Rb2LiVS4 (Fddd): calculated and measured properties

Volume. Calculations give 28.14 Å³/atom with r2SCANh, 27.04 Å³/atom with PBEsol, 29.22 Å³/atom with PET-OMat-S (machine-learned potential), 29.29 Å³/atom with PBE, 28.77 Å³/atom with HSE06, 25.59 Å³/atom with CHGNet 0.3.0+D3(BJ) (machine-learned potential), 27.12 Å³/atom with r2SCAN+rVV10 and 28.18 Å³/atom with r2SCAN. In the lab it is 27.53 Å³/atom (diffraction).